Calculated properties

Compound; Space group; Theory; Remark; E_form [eV per atom]; measured
TiVC; R3̄m; SevenNet-0 (machine-learned potential); -; -0.64; -
Pt₅Al₃; Cmmm; rMS-RPBEl; doubtful: it includes the strain energy of another functional's geometry; -0.98; Pt5Al3 (Pbam): formation enthalpy -704 kJ/mol (quoted from the de Boer and Pretorius compilations)